Crystal, Space group, Functional, Remark, Result, observed
indium gallium arsenide In2GaAs3, "P3m1, No. 156", MACE-MPA-0 (machine-learned potential), -, G_VRH 22.09 GPa; Young's modulus E in the Hill approximation 58.14 GPa; elastic stiffness constant C11 87.86 GPa; elastic stiffness constant C12 37.03 GPa; elastic stiffness constant C13 31.23 GPa; elastic stiffness constant C33 100.1 GPa, -
B2 NiAl, Pm-3m, PET-OMat-S (machine-learned potential), -, G_VRH 73.51 GPa; Young's modulus E in the Hill approximation 190.8 GPa; Poisson's ratio (Voigt–Reuss–Hill average) 0.298; isotropic aggregate VP 6.571 km s⁻¹; S-wave velocity of the polycrystalline material 3.524 km s⁻¹; θD from the mean sound velocity 511.5 K, "shear modulus 71.5 GPa (B2, 298 K), Young's modulus 190 GPa, Poisson's ratio 0.307"
Cd6SSe4Te, "P3m1, No. 156", DFT (PBE), doubtful, G_VRH 12.59 GPa; Young's modulus E in the Hill approximation 34.43 GPa; elastic stiffness constant C11 60.33 GPa; elastic stiffness constant C12 39.14 GPa; elastic stiffness constant C13 30.26 GPa; elastic stiffness constant C33 69.99 GPa, -
magnesium tin nitride MgSnN2, "R3m, No. 160", BLYP, -, G_VRH 51.75 GPa; Young's modulus E in the Hill approximation 131.5 GPa; elastic stiffness constant C11 189.7 GPa; elastic stiffness constant C12 65.11 GPa; elastic stiffness constant C13 38.25 GPa; elastic stiffness constant C33 197.9 GPa, -